Simulation summary

crystal	symmetry	system	method	cell volume per atom [Å^3/atom]	experiment
SrCu2O3	Cmmm	at 15 GPa	LDA	11.1	-
TaPd2	Immm	+1.2% biaxial strain in the (001) plane	HSE06	15.7	unstrained TaPd2 (Immm): volume 15.36 Å³/atom (diffraction)
Sn2Ge4SiC	Fmm2	+2.4% uniaxial strain along [001]	HSE06	22.1	-
B27 hafnium monoboride	-	-	LDA	12.4	-
SnPbSi2O8	Cmmm	-	r2SCAN	10.3	-
Ti2VSi2	P4/mbm	-	PBEsol	14.2	-
Sc4P3S	Pm-3m	-	PET-OMAD-S (machine-learned potential)	17.8	-
ZnPb2S3	Immm	-	HSE06	23.2	-
V4N3	I4/mmm	-	HSE06	9.1	-
ordered Hg0.4Zn0.6Se0.4Te0.6	R3m	-	PBEsol	28.2	-
indium(III) antimonide	-	+2% biaxial strain in the (001) plane	PBEsol	35.3	unstrained InSb (F-43m): volume 33.85 Å³/atom (diffraction)
Rb2YScSe3S	Pm	-	SevenNet-0 (machine-learned potential)	29.0	-
SrNi2Al3	P6/mmm	-	r2SCAN	17.1	-
SrPdZnGa2	I-4m2	-	PBEsol	19.7	-
Al2AsSb	P3m1	at 2 GPa	AM05	25.3	-
HfSnS2Te2	P3m1	+1% uniaxial strain along [11-20]	rVV10	28.2	-